First-principles data

- KNaMgTe2 (space group C2/m): PBE volume per atom 35.4 Å^3/atom
- Tl2S (space group P-3m1): r2SCAN+rVV10 volume per atom 30.0 Å^3/atom; vs expt.: volume 28.71 Å³/atom (diffraction)
- orthorhombic AlB3O6 (space group I2_12_12_1): PBE volume per atom 18.8 Å^3/atom
- monoclinic Cd2P6O17 (space group P2_1/c): r2SCAN+rVV10 volume per atom 13.8 Å^3/atom; vs expt.: volume 14.00 Å³/atom (diffraction)